Simulation summary

Within DFT-r2SCAN, CdAl₄As₄S [R3m] (ε_biax = +1.5% in the (0001) plane) is found to have an average volume per atom of 23.8 Å³ per atom.

Within DFT-PBEsol, Y₃CuGa₂Al₃ [P-62m] is found to have an average volume per atom of 19.3 Å³ per atom.

Cd₂La₂Sb₂N [I4/mmm] was studied in DFT-HSE06, where its average volume per atom equals 25.7 Å³ per atom.

Within DFT-r2SCAN, Au₄AgIn [C2/m] (uniaxially strained by -0.8% along [001]) is found to have an average volume per atom of 18.1 Å³ per atom.

Within PET-OMat-S (machine-learned potential), Hf₂IrCu [Fm-3m] is found to have an average volume per atom of 17.3 Å³ per atom.

HfAuCu₄ [F-43m] (ε_biax = +1% in the (001) plane) was studied in PET-OMat-S (machine-learned potential), where its average volume per atom equals 14.0 Å³ per atom.

When unstrained PdCu4 (P42/m) is measured, the volume is 12.44 Å³/atom (diffraction). PdCu₄ [I4/m] (uniaxially strained by +1.5% along [001]) was studied in DFT-HSE06, where its average volume per atom equals 12.7 Å³ per atom.

Within rVV10, Sc₂O₂Se [P-3m1] (uniaxially strained by -2% along [0001]) is found to have an average volume per atom of 14.7 Å³ per atom.

Within DFT-PBEsol, Pd2Ni2GeSi [P4mm] is found to have an average volume per atom of 12.8 Å³ per atom.

As measured, CdS (P63mc) has a volume of 25.12 Å³/atom (diffraction). Within DFT-r2SCAN, hexagonal cadmium monosulfide is found to have an average volume per atom of 25.5 Å³ per atom.

Within DFT-PBEsol, Cs₃TaO₂S₂ [Imm2] (at a pressure of 0.5 GPa) is found to have an average volume per atom of 32.6 Å³ per atom.

Within PET-OMAD-S (machine-learned potential), Ti₃Mo₃Si₄ [Amm2] is found to have an average volume per atom of 14.3 Å³ per atom.

ZrCu₄ZnAl₂ [P4/mmm] was studied in r2SCAN+SOC, where its average volume per atom equals 14.0 Å³ per atom.

Within PET-OMat-S (machine-learned potential), Nb₂CuCS₂ [P3m1] (ε_biax = -1% in the (11-20) plane) is found to have an average volume per atom of 14.8 Å³ per atom.

Within DFT-r2SCAN, HfNi2Si2 [I4/mmm] (-2% uniaxial strain along [001]) is found to have an average volume per atom of 13.3 Å³ per atom.

BaPd₂Zn₂ [Fmmm] was studied in MACE-MPA-0 (machine-learned potential), where its average volume per atom equals 22.0 Å³ per atom.